Simulation summary

* CuBe3AlO5 in R3m: r2SCAN, quasi-harmonic to first order r²SCAN orientation-averaged coefficient of linear thermal expansion at 300 K 5.2 ×10⁻⁶ K⁻¹, linear thermal expansivity α averaged from 300 K to 1000 K using the r2SCAN meta-GGA 7.9 ×10⁻⁶ K⁻¹, Grüneisen γ (300 K, r²SCAN) 1.02, thermal pressure coefficient αK_T at 300 K calculated with r²SCAN 3.15 MPa/K
* wolframite InTaO4 in P2/c: r2SCAN, quasi-harmonic to first order r²SCAN orientation-averaged coefficient of linear thermal expansion at 300 K 4.0 ×10⁻⁶ K⁻¹, linear thermal expansivity α averaged from 300 K to 1000 K using the r2SCAN meta-GGA 5.2 ×10⁻⁶ K⁻¹, Grüneisen γ (300 K, r²SCAN) 0.87, thermal pressure coefficient αK_T at 300 K calculated with r²SCAN 2.24 MPa/K
* platinum gallium oxide (PtGa2O5) in No. 12: r2SCAN, quasi-harmonic to first order r²SCAN orientation-averaged coefficient of linear thermal expansion at 300 K 4.1 ×10⁻⁶ K⁻¹, linear thermal expansivity α averaged from 300 K to 1000 K using the r2SCAN meta-GGA 5.5 ×10⁻⁶ K⁻¹, Grüneisen γ (300 K, r²SCAN) 0.47, thermal pressure coefficient αK_T at 300 K calculated with r²SCAN 1.15 MPa/K
* potassium erbium oxide (KErO2) in No. 166: r2SCAN, quasi-harmonic to first order r²SCAN orientation-averaged coefficient of linear thermal expansion at 300 K 12.3 ×10⁻⁶ K⁻¹, linear thermal expansivity α averaged from 300 K to 1000 K using the r2SCAN meta-GGA 13.4 ×10⁻⁶ K⁻¹, Grüneisen γ (300 K, r²SCAN) 1.47, thermal pressure coefficient αK_T at 300 K calculated with r²SCAN 3.34 MPa/K
* CoBO3 in No. 167: r2SCAN, quasi-harmonic to first order r²SCAN orientation-averaged coefficient of linear thermal expansion at 300 K 5.0 ×10⁻⁶ K⁻¹, linear thermal expansivity α averaged from 300 K to 1000 K using the r2SCAN meta-GGA 6.9 ×10⁻⁶ K⁻¹, Grüneisen γ (300 K, r²SCAN) 1.14, thermal pressure coefficient αK_T at 300 K calculated with r²SCAN 3.43 MPa/K
* Ca4LuO(BO3)3 in Cm: r2SCAN, quasi-harmonic to first order r²SCAN orientation-averaged coefficient of linear thermal expansion at 300 K 8.3 ×10⁻⁶ K⁻¹, linear thermal expansivity α averaged from 300 K to 1000 K using the r2SCAN meta-GGA 9.7 ×10⁻⁶ K⁻¹, Grüneisen γ (300 K, r²SCAN) 1.16, thermal pressure coefficient αK_T at 300 K calculated with r²SCAN 2.70 MPa/K
* LiTi2N3 in Cmcm: r2SCAN, quasi-harmonic to first order r²SCAN orientation-averaged coefficient of linear thermal expansion at 300 K 9.0 ×10⁻⁶ K⁻¹, linear thermal expansivity α averaged from 300 K to 1000 K using the r2SCAN meta-GGA 11.1 ×10⁻⁶ K⁻¹, Grüneisen γ (300 K, r²SCAN) 1.39, thermal pressure coefficient αK_T at 300 K calculated with r²SCAN 3.61 MPa/K
* nickel sulphide in No. 225: r2SCAN, quasi-harmonic to first order r²SCAN orientation-averaged coefficient of linear thermal expansion at 300 K 7.9 ×10⁻⁶ K⁻¹, linear thermal expansivity α averaged from 300 K to 1000 K using the r2SCAN meta-GGA 8.6 ×10⁻⁶ K⁻¹, Grüneisen γ (300 K, r²SCAN) 0.43, thermal pressure coefficient αK_T at 300 K calculated with r²SCAN 0.97 MPa/K; vs measured: NiS (R3m): linear thermal expansion coefficient 14.5 10⁻⁶/K (295 K)
* TaNiGe in Pnma: r2SCAN, quasi-harmonic to first order r²SCAN orientation-averaged coefficient of linear thermal expansion at 300 K 8.4 ×10⁻⁶ K⁻¹, linear thermal expansivity α averaged from 300 K to 1000 K using the r2SCAN meta-GGA 9.0 ×10⁻⁶ K⁻¹, Grüneisen γ (300 K, r²SCAN) 1.93, thermal pressure coefficient αK_T at 300 K calculated with r²SCAN 5.38 MPa/K
* trigermanium tetranitride in No. 220: r2SCAN, quasi-harmonic to first order r²SCAN orientation-averaged coefficient of linear thermal expansion at 300 K 2.7 ×10⁻⁶ K⁻¹, linear thermal expansivity α averaged from 300 K to 1000 K using the r2SCAN meta-GGA 4.1 ×10⁻⁶ K⁻¹, Grüneisen γ (300 K, r²SCAN) 0.67, thermal pressure coefficient αK_T at 300 K calculated with r²SCAN 1.62 MPa/K
* Na-Sr-Bi compound NaSrBi in No. 189: r2SCAN, quasi-harmonic to first order r²SCAN orientation-averaged coefficient of linear thermal expansion at 300 K 19.8 ×10⁻⁶ K⁻¹, Grüneisen γ (300 K, r²SCAN) 1.37, thermal pressure coefficient αK_T at 300 K calculated with r²SCAN 1.64 MPa/K
* L12 Ni3Ge in No. 221: r2SCAN, quasi-harmonic to first order r²SCAN orientation-averaged coefficient of linear thermal expansion at 300 K 12.3 ×10⁻⁶ K⁻¹, linear thermal expansivity α averaged from 300 K to 1000 K using the r2SCAN meta-GGA 13.0 ×10⁻⁶ K⁻¹, Grüneisen γ (300 K, r²SCAN) 2.19, thermal pressure coefficient αK_T at 300 K calculated with r²SCAN 7.71 MPa/K
* Ti3MnB8 in P6/mmm: r2SCAN, quasi-harmonic to first order r²SCAN orientation-averaged coefficient of linear thermal expansion at 300 K 5.8 ×10⁻⁶ K⁻¹, linear thermal expansivity α averaged from 300 K to 1000 K using the r2SCAN meta-GGA 7.9 ×10⁻⁶ K⁻¹, Grüneisen γ (300 K, r²SCAN) 1.37, thermal pressure coefficient αK_T at 300 K calculated with r²SCAN 4.07 MPa/K
* Cs2NaIrF6 in Fm-3m: r2SCAN, quasi-harmonic to first order r²SCAN orientation-averaged coefficient of linear thermal expansion at 300 K 27.8 ×10⁻⁶ K⁻¹, Grüneisen γ (300 K, r²SCAN) 1.59, thermal pressure coefficient αK_T at 300 K calculated with r²SCAN 3.47 MPa/K
* Pd-Cu-Sn compound Pd3Cu3Sn2 in No. 187: r2SCAN, quasi-harmonic to first order r²SCAN orientation-averaged coefficient of linear thermal expansion at 300 K 17.8 ×10⁻⁶ K⁻¹, linear thermal expansivity α averaged from 300 K to 1000 K using the r2SCAN meta-GGA 18.3 ×10⁻⁶ K⁻¹, Grüneisen γ (300 K, r²SCAN) 2.79, thermal pressure coefficient αK_T at 300 K calculated with r²SCAN 7.41 MPa/K
* Al2O3 in P-3m1: r2SCAN, quasi-harmonic to first order r²SCAN orientation-averaged coefficient of linear thermal expansion at 300 K 4.1 ×10⁻⁶ K⁻¹, linear thermal expansivity α averaged from 300 K to 1000 K using the r2SCAN meta-GGA 6.0 ×10⁻⁶ K⁻¹, Grüneisen γ (300 K, r²SCAN) 0.85, thermal pressure coefficient αK_T at 300 K calculated with r²SCAN 2.20 MPa/K; vs measured: Al2O3 (R-3c): linear thermal expansion coefficient 9 10⁻⁶/K (Saphikon fibre); Al2O3 (phase not stated): Grüneisen parameter 1.32 (300 K)
* Cs2KFeF6 double perovskite: r2SCAN, quasi-harmonic to first order r²SCAN orientation-averaged coefficient of linear thermal expansion at 300 K 26.4 ×10⁻⁶ K⁻¹, Grüneisen γ (300 K, r²SCAN) 1.51, thermal pressure coefficient αK_T at 300 K calculated with r²SCAN 3.03 MPa/K
* β-brass (CuZn): r2SCAN, quasi-harmonic to first order r²SCAN orientation-averaged coefficient of linear thermal expansion at 300 K 18.7 ×10⁻⁶ K⁻¹, Grüneisen γ (300 K, r²SCAN) 2.31, thermal pressure coefficient αK_T at 300 K calculated with r²SCAN 7.35 MPa/K
* LiN in Pnma: r2SCAN, quasi-harmonic to first order r²SCAN orientation-averaged coefficient of linear thermal expansion at 300 K 25.0 ×10⁻⁶ K⁻¹, Grüneisen γ (300 K, r²SCAN) 1.37, thermal pressure coefficient αK_T at 300 K calculated with r²SCAN 4.76 MPa/K
* Be6SiO8 in No. 121: r2SCAN, quasi-harmonic to first order r²SCAN orientation-averaged coefficient of linear thermal expansion at 300 K 4.8 ×10⁻⁶ K⁻¹, linear thermal expansivity α averaged from 300 K to 1000 K using the r2SCAN meta-GGA 7.9 ×10⁻⁶ K⁻¹, Grüneisen γ (300 K, r²SCAN) 0.94, thermal pressure coefficient αK_T at 300 K calculated with r²SCAN 2.69 MPa/K
* hexagonal WSi2 in P6222: r2SCAN, quasi-harmonic to first order r²SCAN orientation-averaged coefficient of linear thermal expansion at 300 K 7.3 ×10⁻⁶ K⁻¹, linear thermal expansivity α averaged from 300 K to 1000 K using the r2SCAN meta-GGA 8.1 ×10⁻⁶ K⁻¹, Grüneisen γ (300 K, r²SCAN) 1.92, thermal pressure coefficient αK_T at 300 K calculated with r²SCAN 5.07 MPa/K; vs measured: WSi2 (I4/mmm): linear thermal expansion coefficient 7.9 10⁻⁶/K (273 to 1473 K)
* neodymium cadmium zinc germanide (Nd2Cd3Zn3Ge3) in No. 189: r2SCAN, quasi-harmonic to first order r²SCAN orientation-averaged coefficient of linear thermal expansion at 300 K 16.6 ×10⁻⁶ K⁻¹, linear thermal expansivity α averaged from 300 K to 1000 K using the r2SCAN meta-GGA 17.0 ×10⁻⁶ K⁻¹, Grüneisen γ (300 K, r²SCAN) 1.97, thermal pressure coefficient αK_T at 300 K calculated with r²SCAN 3.85 MPa/K
* frankdicksonite (barium difluoride): r2SCAN, quasi-harmonic to first order r²SCAN orientation-averaged coefficient of linear thermal expansion at 300 K 18.0 ×10⁻⁶ K⁻¹, linear thermal expansivity α averaged from 300 K to 1000 K using the r2SCAN meta-GGA 18.9 ×10⁻⁶ K⁻¹, Grüneisen γ (300 K, r²SCAN) 1.65, thermal pressure coefficient αK_T at 300 K calculated with r²SCAN 3.20 MPa/K; vs measured: Grüneisen parameter 1.8 (298 K)
* Dy-Yb-Mg-Cd compound DyYbMg4Cd2 in No. 115: r2SCAN, quasi-harmonic to first order r²SCAN orientation-averaged coefficient of linear thermal expansion at 300 K 19.0 ×10⁻⁶ K⁻¹, Grüneisen γ (300 K, r²SCAN) 1.51, thermal pressure coefficient αK_T at 300 K calculated with r²SCAN 2.59 MPa/K
* scandium iridium silicide (ScIr3Si7) in No. 167: r2SCAN, quasi-harmonic to first order r²SCAN orientation-averaged coefficient of linear thermal expansion at 300 K 6.7 ×10⁻⁶ K⁻¹, linear thermal expansivity α averaged from 300 K to 1000 K using the r2SCAN meta-GGA 7.3 ×10⁻⁶ K⁻¹, Grüneisen γ (300 K, r²SCAN) 1.58, thermal pressure coefficient αK_T at 300 K calculated with r²SCAN 3.83 MPa/K
* Cs2HgPdF6 in Fm-3m: r2SCAN, quasi-harmonic to first order r²SCAN orientation-averaged coefficient of linear thermal expansion at 300 K 14.6 ×10⁻⁶ K⁻¹, linear thermal expansivity α averaged from 300 K to 1000 K using the r2SCAN meta-GGA 15.6 ×10⁻⁶ K⁻¹, Grüneisen γ (300 K, r²SCAN) 1.31, thermal pressure coefficient αK_T at 300 K calculated with r²SCAN 2.81 MPa/K
* magnesium cobaltite in No. 10: r2SCAN, quasi-harmonic to first order r²SCAN orientation-averaged coefficient of linear thermal expansion at 300 K 7.3 ×10⁻⁶ K⁻¹, linear thermal expansivity α averaged from 300 K to 1000 K using the r2SCAN meta-GGA 9.2 ×10⁻⁶ K⁻¹, Grüneisen γ (300 K, r²SCAN) 1.17, thermal pressure coefficient αK_T at 300 K calculated with r²SCAN 3.62 MPa/K
* Hf-Ti-W-Al compound Hf2TiWAl3 in No. 183: r2SCAN, quasi-harmonic to first order r²SCAN orientation-averaged coefficient of linear thermal expansion at 300 K 7.7 ×10⁻⁶ K⁻¹, linear thermal expansivity α averaged from 300 K to 1000 K using the r2SCAN meta-GGA 8.4 ×10⁻⁶ K⁻¹, Grüneisen γ (300 K, r²SCAN) 1.51, thermal pressure coefficient αK_T at 300 K calculated with r²SCAN 3.36 MPa/K
* ScZr4B4C3 in P-3m1: r2SCAN, quasi-harmonic to first order r²SCAN orientation-averaged coefficient of linear thermal expansion at 300 K 5.7 ×10⁻⁶ K⁻¹, linear thermal expansivity α averaged from 300 K to 1000 K using the r2SCAN meta-GGA 7.1 ×10⁻⁶ K⁻¹, Grüneisen γ (300 K, r²SCAN) 1.41, thermal pressure coefficient αK_T at 300 K calculated with r²SCAN 3.56 MPa/K
* Zr-Fe compound ZrFe5 in No. 216: r2SCAN, quasi-harmonic to first order r²SCAN orientation-averaged coefficient of linear thermal expansion at 300 K 8.4 ×10⁻⁶ K⁻¹, linear thermal expansivity α averaged from 300 K to 1000 K using the r2SCAN meta-GGA 8.9 ×10⁻⁶ K⁻¹, Grüneisen γ (300 K, r²SCAN) 1.41, thermal pressure coefficient αK_T at 300 K calculated with r²SCAN 3.98 MPa/K
* Zn6Mn5Ge3N14 in No. 143: r2SCAN, quasi-harmonic to first order r²SCAN orientation-averaged coefficient of linear thermal expansion at 300 K 5.7 ×10⁻⁶ K⁻¹, linear thermal expansivity α averaged from 300 K to 1000 K using the r2SCAN meta-GGA 7.3 ×10⁻⁶ K⁻¹, Grüneisen γ (300 K, r²SCAN) 0.99, thermal pressure coefficient αK_T at 300 K calculated with r²SCAN 2.74 MPa/K
* MgTi(BO3)2 in No. 148: r2SCAN, quasi-harmonic to first order r²SCAN orientation-averaged coefficient of linear thermal expansion at 300 K 7.5 ×10⁻⁶ K⁻¹, linear thermal expansivity α averaged from 300 K to 1000 K using the r2SCAN meta-GGA 9.2 ×10⁻⁶ K⁻¹, Grüneisen γ (300 K, r²SCAN) 1.17, thermal pressure coefficient αK_T at 300 K calculated with r²SCAN 3.26 MPa/K